Simulation summary

We ran optB86b-vdW on MoV2NbSe6 in No. 146 and found that its net magnetization is 0.1 μB/atom.
When In3Sb in Pm-3m is calculated with LDA (remark: doubtful), the N(E) within ~0.2 eV of EF is 0.534 states/eV per atom and the mean carrier speed at the Fermi energy is 8.039 10⁵ m/s.
When SnCs4S4 in No. 215 (ε_biax = +1.2% in the (001) plane) is calculated with PBE, the calculated lowest direct bandgap is 2.364 eV.
We ran PBEsol on HfOS in P213 (+1.5% biaxial strain in the (001) plane, other dimensions held) and found that its mean NN distance is 2.234 Å, its smallest first-neighbour distance of hafnium is 2.072 Å and its first-shell Hf bond distance (max.) is 2.080 Å.
When Ga3In2N3As2 in No. 160 is calculated with rev-vdW-DF2, the N(E) within ~0.2 eV of EF is 0.192 states/eV per atom.
When GaInSc4N6 in No. 12 is calculated with PET-OMat-S+D3(BJ) (machine-learned potential), the ΔHf is -1.4 eV per atom.
We ran PET-OMat-S (machine-learned potential) on Ni6Li6Zn2SnGe in Fmm2 and found that its minimum optical phonon frequency ω_min at the Γ point (imaginary modes negative) is 92.39 cm-1.
When Zn3SiO5 in No. 160 is calculated with HSE06@PBE, the calculated lowest direct bandgap is 2.979 eV.
When Sn4Pd in No. 68 (under uniaxial strain of -0.5% in the [001] direction) is calculated with r²SCAN, the first-shell Sn bond distance (max.) is 2.808 Å and the mean transverse normal strain is 0.151 %.
When TiWO4 in No. 119 (under 20 GPa pressure) is calculated with PBEsol, the calculated band gap is 0.0 eV.
When Al2MgO4 in No. 74 is calculated with r2SCAN+D4, the minimum optical phonon frequency ω_min at the Γ point (imaginary modes negative) is 240.9 cm-1.
We ran PBEsol on Mg3Al3InSc2O12 in No. 8 (ε_biax = +0.5% in the (001) plane) (remark: doubtful) and found that its direction-averaged hole mass mh (harmonic mean) is 2.351 m_e.
When InScAlN3 in P3m1 is calculated with PBEsol, the volume is 13 A^3/atom.
When BiRuO3 in R3c (+1.2% uniaxial strain along [0001]) is calculated with TPSS, the calculated band gap is 0.0 eV.
We ran r2SCAN+D3(BJ) on WVNbS8 in No. 8 (under 3 GPa pressure) and found that its unit-cell parameter a is 22.42 Å, its b-axis length is 4.402 Å, its c is 5.460 Å, its crystal density is 3.600 g/cm³, its mean NN distance is 2.179 Å and its smallest first-neighbour distance of vanadium is 1.997 Å.
We ran PET-MAD-S 1.6 (machine-learned potential) on ordered Rb0.5Li0.5TaO3 in No. 155 (under 10 GPa pressure) and found that its volume is 12 A^3/atom.
We ran revPBE on Pd2GeSi in Pmc21 (+1.8% shear strain between [001] and [100]) and found that its calculated band gap is 0.0 eV.
In the lab, TaAlO4 (C2/m) shows a volume of 11.73 Å³/atom (diffraction). We ran SevenNet-l3i5 (machine-learned potential) on TaAlO4 in No. 1 and found that its volume is 13 A^3/atom.
When Nb3Hf in No. 10 is calculated with MACE-MPA-0 (machine-learned potential), the Voigt–Reuss–Hill shear modulus is 20.59 GPa, the Hill Young's modulus EH is 58.95 GPa, the Poisson's ratio from the Hill-averaged bulk and shear moduli is 0.432, the polycrystalline longitudinal sound velocity is 4.159 km s⁻¹, the polycrystalline transverse sound velocity is 1.443 km s⁻¹ and the Debye temperature ΘD from the average sound velocity is 182.4 K.
We ran PW91 on CsCl-type FeTi (under 2 GPa pressure) (remark: doubtful) and found that its N(E) within ~0.2 eV of EF is 0.304 states/eV per atom.
When Zn6HgPbS8 in No. 156 (lattice fixed to that of CdHgZn6S8) is calculated with PBEsol, the electron band mass is 0.95 m_e.
We ran PBE on ZrTiPtSe6 in R3 (on the lattice of ZrSnPtSe6) and found that its calculated lowest direct bandgap is 0.562 eV.
When SnSiO3 in Pm-3m is calculated with PBEsol, the minimum optical phonon frequency ω_min at the Γ point (imaginary modes negative) is -78.48 cm-1.
When TaScO4 in No. 15 is calculated with RPBE (remark: doubtful: it includes the strain energy of another functional's geometry), the ΔHf is -2.9 eV per atom.